{"formula": "NaS", "sg": "P-1", "case": "on the lattice of NaSe", "xc": "evGW@r2SCAN", "calculated energy band gap [eV]": 4.72}
{"formula": "NaZnP", "sg": "P-6m2, no. 187", "xc": "DSH", "calculated energy band gap [eV]": 1.32}
{"formula": "Ta4ZnGeC2", "sg": "P-6m2, no. 187", "xc": "hybrid DFT (HSE06)", "calculated energy band gap [eV]": 0.00}
{"formula": "ordered Sc0.5Al0.5N", "sg": "I4_1/amd, no. 141", "xc": "DFT-PBEsol", "calculated energy band gap [eV]": 0.84}
{"formula": "CdZn3SeTe3", "sg": "Amm2", "case": "+1% biaxial strain in the (010) plane", "xc": "M08-HX", "calculated energy band gap [eV]": 4.14}
{"formula": "ordered Ga0.4Sc0.6N", "sg": "R3m, no. 160", "xc": "DFT (r2SCAN)", "calculated energy band gap [eV]": 2.66}
{"formula": "ScGaAlN3", "sg": "P3m1, no. 156", "case": "-0.5% strain applied along the [1-100] axis", "xc": "DFT (r2SCAN)", "calculated energy band gap [eV]": 1.74}
{"formula": "HfTe", "sg": "I4_1md, no. 109", "xc": "N12-SX", "calculated energy band gap [eV]": 0.00}
{"formula": "SrSO4", "sg": "I4_1/amd, no. 141", "xc": "HSEsol", "calculated energy band gap [eV]": 7.54}
{"formula": "K4IClBr2", "sg": "I-4", "case": "+2.25% biaxial strain in the (001) plane, other dimensions held", "xc": "DFT (LDA)", "calculated energy band gap [eV]": 3.60}
{"formula": "marcasite-type RuAs2", "sg": "Pnnm, no. 58", "case": "uniaxial [001] strain of +3%, laterally clamped", "measured": "unstrained RuAs2 (Pnnm): band gap = 0.69 eV (powder, temperature-dependent resistivity)", "xc": "hybrid DFT (HSE06)", "calculated energy band gap [eV]": 0.89}
{"formula": "TiBr2", "sg": "R3m, no. 160", "xc": "r2SCAN+rVV10", "calculated energy band gap [eV]": 0.73}